First-principles data

MgZn$_{7}$Te$_{8}$ (No. 6) (uniaxially strained by +2.4% along [100]) was studied in DFT-PBEsol, where its distance from Mg to its farthest first-shell neighbor equals 2.769 angstrom and its avg. transverse strain ε$_{T}$ equals -0.673 %. BaCd$_{2}$Sb$_{2}$ (No. 164) was studied in DFT-PBEsol, where its bulk modulus B equals 43 GPa. SnZnO$_{2}$ (No. 99) was studied in optB88-vdW (remark: doubtful: the cell is unstable against strain in DFT), where its C$_{44}$ equals 5.88 GPa and its Voigt-Reuss-Hill Poisson ratio ν$_{VRH}$ equals 0.331. Cl$_{2}$N$_{2}$NbW (Cm, no. 8) was studied in r²SCAN+rVV10, where its D(E) averaged from about 0.2 eV below to about 0.2 eV above E$_{F}$ equals 0.263 states/eV per atom. Within DFT-PBE, BaZnOSe (Pm) (-1.5% biaxial strain in the (001) plane) is found to have an a of 7.115 angstrom, a b-axis lattice constant of 3.785 angstrom, a lattice parameter c of 13.59 angstrom, a ρ$_{calc}$ of 5.415 g/cm³, a mean nearest-neighbour distance of 2.269 angstrom and a minimum first-shell coordination distance d$_{min}$ of Zn of 1.891 angstrom. BeSnCTe (No. 24) (at 4.5 GPa) was studied in DFT (r2SCAN), where its distance from Te to its farthest first-shell neighbor equals 2.722 angstrom and its ΔV/V equals -5.041 %. Within DFT-PBE, CaMnSb2 (I4/mmm) (remark: not the ground state; without LO-TO splitting) is found to have a highest Γ-point phonon frequency of 200 cm⁻¹. SrLaNiO$_{4}$ (No. 63) was studied in DFT-PBE, where its a equals 5.461 angstrom, its b-axis lattice constant equals 12.31 angstrom, its lattice parameter c equals 5.480 angstrom, its ρ$_{calc}$ equals 6.296 g/cm³ and its mean nearest-neighbour distance equals 2.099 angstrom. cubic barium calcium tungsten oxide ((001)-plane biaxial strain: -0.8%) was studied in HSE06@PBE, where its calculated direct band gap equals 4.691 eV. As measured, unstrained Ba2CaWO6 (I4/m) has an optical gap of 3.6 eV (at room temperature, from the onset of optical absorption). Within DFT-PBE, Co4HfZrSi4 (C2/m) (+1.8% shear strain between [001] and [010]) is found to have a D(E) averaged from about 0.2 eV below to about 0.2 eV above E$_{F}$ of 0.535 states/eV per atom, an E$_{strained}$ − E$_{unstrained}$ of 1.805 meV atom⁻¹ and a τ$_{shear}$ of 2.384 GPa. Ga$_{6}$P$_{2}$AsSb$_{3}$ (No. 6) ((001)-plane biaxial strain: -2.4%) was studied in DFT-PBEsol, where its E$_{strained}$ − E$_{unstrained}$ equals 13.16 meV atom⁻¹ and its mean in-plane normal stress in the tension-positive convention equals -3.631 GPa. TaNb$_{2}$VO$_{10}$ (No. 6) was studied in DFT-PBE (remark: doubtful), where its directional harmonic mean hole mass ⟨1/m$_{h}$*⟩⁻¹ equals 2.135 m_0. Within hybrid DFT (HSE06), MgZnO$_{2}$ (No. 12) is found to have a calculated energy gap of 4.07 eV. Experiment gives Mg0.5Zn0.5O (alloy) a band gap of 4.5 eV (film). CuCdGa$_{4}$Bi$_{4}$ (No. 21) (at 4.5 GPa) was studied in DFT-PBE, where its D(E) averaged from about 0.2 eV below to about 0.2 eV above E$_{F}$ equals 0.426 states/eV per atom. Ag2SeP (R-3m) (at 5 GPa) was studied in DFT-PBEsol, where its a equals 3.745 angstrom, its lattice parameter c equals 17.30 angstrom, its ρ$_{calc}$ equals 7.721 g/cm³, its mean nearest-neighbour distance equals 2.566 angstrom, its minimum first-shell coordination distance d$_{min}$ of P equals 2.531 angstrom and its distance from P to its farthest first-shell neighbor equals 2.531 angstrom. double perovskite barium yttrium niobate (keeping the Ba$_{2}$ScNbO$_{6}$ lattice) was studied in DFT-PBE, where its mean nearest-neighbour distance equals 2.182 angstrom and its avg. NN distance at the Y site (6 neighbors) equals 2.176 angstrom. Ba2NbSnO6 (P4/mmm) (at 10 GPa) was studied in DFT-PBEsol, where its average volume per atom equals 13.4 Å³/atom. Within DFT-PBEsol, TlInSeTe (Ima2) is found to have a calculated direct band gap of 0.269 eV. Within DFT-PBE, NaScNb$_{2}$O$_{6}$ (No. 123) is found to have an a of 3.990 angstrom, a lattice parameter c of 7.926 angstrom, a ρ$_{calc}$ of 4.604 g/cm³ and a mean nearest-neighbour distance of 2.142 angstrom. Within HSE06@PBE, SnSiGe$_{2}$O$_{8}$ (No. 10) is found to have a calculated direct band gap of 3.206 eV. Within DFT-PBEsol, Cd$_{2}$SnSiN$_{4}$ (No. 7) (remark: doubtful: it includes the strain energy of another functional's geometry) is found to have a heat of formation of -0.20 eV/atom. Within PBE+U, Rb$_{4}$Mg$_{3}$NiF$_{12}$ (No. 65) is found to have a highest spin magnetic moment among all atomic sites of 1.850 Bohr magnetons. Within DFT-PBE, baddeleyite-type hafnium(IV) oxide (uniaxially strained by +1.5% along [010]) is found to have a directional harmonic mean hole mass ⟨1/m$_{h}$*⟩⁻¹ of 2.551 m_0, an E$_{strained}$ − E$_{unstrained}$ of 2.107 meV atom⁻¹ and a uniaxial stress (+ tensile, − compressive) of 4.039 GPa. Y$_{2}$ScAlN$_{4}$ (No. 166) was studied in DFT-PBE (remark: doubtful: the gap is so narrow that the bands may be inverted), where its m$_{e}$* equals 0.25 m_0. CrMoN$_{2}$ (No. 25) (+2% (001) biaxial strain, out-of-plane dimension fixed) was studied in DFT-PBE, where its D(E) averaged from about 0.2 eV below to about 0.2 eV above E$_{F}$ equals 0.702 states/eV per atom, its avg. Fermi velocity v$_{F}$ equals 3.252 10⁵ m/s, its E$_{strained}$ − E$_{unstrained}$ equals 18.88 meV atom⁻¹ and its mean in-plane normal stress in the tension-positive convention equals 15.99 GPa. Sr2TiPbO6 (P4/mmm) was studied in hybrid DFT (HSE06), where its calculated direct band gap equals 2.349 eV. TiSi$_{2}$O$_{6}$ (No. 21) (ordered, space group P2, 67% unlike pairs) was studied in DFT (LDA), where its E − E(C222 order, 67% unlike pairs) equals 5.200 meV atom⁻¹. Within rev-vdW-DF2, Pd$_{2}$Ga (No. 189) is found to have an average volume per atom of 15.0 Å³/atom. When Pd2Ga (Pnma) is measured, the volume is 14.54 Å³/atom (diffraction). Within DFT-PBEsol, Ag2CuAl (P3m1) (+0.8% uniaxial strain along [11-20]) is found to have a D(E) averaged from about 0.2 eV below to about 0.2 eV above E$_{F}$ of 0.205 states/eV per atom, an E$_{strained}$ − E$_{unstrained}$ of 0.388 meV atom⁻¹ and a uniaxial stress (+ tensile, − compressive) of 0.920 GPa. Al$_{6}$P$_{5}$As (No. 156) (at 3 GPa) was studied in PET-OMAD-S (machine-learned potential), where its average volume per atom equals 20.1 Å³/atom. Cu$_{2}$CdSnO$_{4}$ (No. 164) (at 20 GPa) was studied in PBE+D3(BJ), where its calculated energy gap equals 0.00 eV. Ga$_{3}$AlP$_{4}$ (No. 160) was studied in DFT (r2SCAN), where its directional harmonic mean hole mass ⟨1/m$_{h}$*⟩⁻¹ equals 0.256 m_0.